Within r²SCAN, CaAu2O4 [I41/a, #88] is found to have an elastic stiffness C16 of 18.2 GPa. C12H9BrN2O2S [P-1] was studied in r2SCAN+rVV10, where its formation energy from the elements equals -0.1 eV/atom. Within r²SCAN, Pt2NiGe [I4/mcm, #140] is found to have a per-atom electron population of the occupied Pt(5d) states of 9.0, an occupied Pt 5d band center relative to the Fermi level of -3.98 eV, a per-atom electron population of the occupied Ni(3d) states of 8.9, an occupied Ni 3d band center relative to the Fermi level of -1.62 eV, a per-atom electron population of the occupied Ge(4s) states of 1.5 and an occupied Ge 4s band center relative to the Fermi level of -9.64 eV. Rb2Ag2HfTe4 [C222, #21] was studied in r2SCAN+rVV10, where its me* (DOS) equals 0.57 m₀, its effective density of states at the conduction band edge at 300 K equals 1.1e+19 cm⁻³, its splitting between the lowest and second-lowest conduction bands equals 0.54 eV, its mh* equals 0.74 m₀, its valence-band density-of-states effective mass equals 0.78 m₀ and its effective density of states at the valence band edge at 300 K equals 1.7e+19 cm⁻³. LiGaI3 [P21/m, #11] was studied in r2SCAN+rVV10, where its average electron effective mass equals 1.40 m₀. Within r²SCAN, Ca4Al5Ge6 [Cmc21] is found to have an average partial charge on calcium by Bader partitioning of 1.37 e, an average partial charge on aluminum by Bader partitioning of 1.45 e and an average partial charge on germanium by Bader partitioning of -2.12 e. Within r2SCAN+rVV10, Cs2RbPb2I7 [I4/mmm, #139] is found to have a Vzz at the Cs nucleus of -2.69 ×10²¹ V/m², an EFG asymmetry (Cs) of 0.00, a magnitude of the Cs quadrupole coupling constant of 0.223 MHz, a highest Cs NQR frequency of 0.048 MHz, a Vzz at the Rb nucleus of 0.53 ×10²¹ V/m² and an EFG asymmetry (Rb) of 0.00. Ba3Hf2MoO9 [C2/m] was studied in r2SCAN+U, where its per-atom electron population of the occupied Ba(5p) states equals 5.9, its occupied Ba 5p band center relative to the valence band maximum equals -11.89 eV, its per-atom electron population of the occupied Hf(5d) states equals 1.8, its occupied Hf 5d band center relative to the valence band maximum equals -4.17 eV, its per-atom electron population of the occupied Mo(4d) states equals 3.7 and its occupied Mo 4d band center relative to the valence band maximum equals -3.73 eV. C4H8B8N2 [C2/c] was studied in r2SCAN + spin-orbit coupling, where its spin-splitting energy ΔE (VB) equals 0.00 meV, its VB spin-splitting coefficient α equals 0.00 eV Å, its CB spin splitting equals 0.00 meV and its spin-splitting strength α in the conduction band equals 0.00 eV Å. Ba9Nb2O(CN2)N8 [P-1, #2] was studied in r²SCAN, where its elastic stiffness C44 equals 27.0 GPa, its elastic stiffness C55 equals 27.3 GPa, its elastic stiffness C66 equals 20.8 GPa, its elastic stiffness C14 equals 1.1 GPa, its elastic stiffness C15 equals -0.4 GPa and its elastic stiffness C16 equals -3.2 GPa. Within r²SCAN, Rb2Ga2O(BO3)2 [P21/c, #14] is found to have a volume per atom of 15 Å³/atom. As measured, it has a volume of 15.22 Å³/atom (297 K, diffraction). Within r²SCAN, BaPt2GaSi [P4/nmm, #129] is found to have an elastic stiffness C11 of 140 GPa, an elastic stiffness C12 of 85.3 GPa, an elastic stiffness C13 of 87.7 GPa, an elastic stiffness C33 of 115 GPa, an elastic stiffness C44 of 42.2 GPa and an elastic stiffness C66 of 1.7 GPa.